Within DFT-HSE06, monoclinic O8 P2 Sr1 Ti1 in #12 is found to have a V/N of 13.1 Å3/atom. In the lab, O8 P2 Sr1 Ti1 (C2/c) shows a volume of 12.90 Å³/atom (293 K, diffraction).
tetragonal In3 Ru1 in #136 (uniaxially strained by +2.4% along [110]) was studied in DFT-r2SCAN, where its V/N equals 22.7 Å3/atom.